Computed values

With PBEsol, we obtain for Zr2CN4 (P-3m1) an average volume per atom of 12.4 A^3/atom.

Calculations on ZrHfAsP (R3m) with PBEsol yield an electronic DOS in a window of about ±0.4 eV centered on the Fermi energy of 0.210 states/eV per atom.

Calculations on silver chloride (AgCl) (P63/mmc) with PBEsol+D3(BJ) yield an average volume per atom of 19.0 A^3/atom. When AgCl (Fm-3m) is measured, the volume is 21.33 Å³/atom (diffraction).

Calculations on AuLiBa2As2 (P-6m2) ((10-10) biaxial strain, ε = +2%) with HSE06 yield an average volume per atom of 28.1 A^3/atom.

With PBEsol, we obtain for MgZnO2 (P-6m2) (at 3 GPa) a unit-cell edge length a of 3.453 angstrom, a unit-cell parameter c of 4.252 angstrom, a volumetric mass density of 4.604 g/cm3, an average nearest-neighbour interatomic distance of 1.993 angstrom, a minimum first-shell distance around O of 1.993 angstrom and a largest O–ligand distance in the first coordination shell of 2.126 angstrom.

With rSCAN, we obtain for GaNb4GeC2 (P-6m2) (remark: doubtful: it includes the strain energy of another functional's geometry) a formation enthalpy of -0.66 eV/atom.

With r²SCAN+SOC, we obtain for L12 Pt3Ni (Pm-3m) (remark: doubtful) a net spin moment of 0.43 μB/atom.

Calculations on POBr (P4/nmm) with LDA yield a theoretical direct gap Eg,dir of 1.283 eV.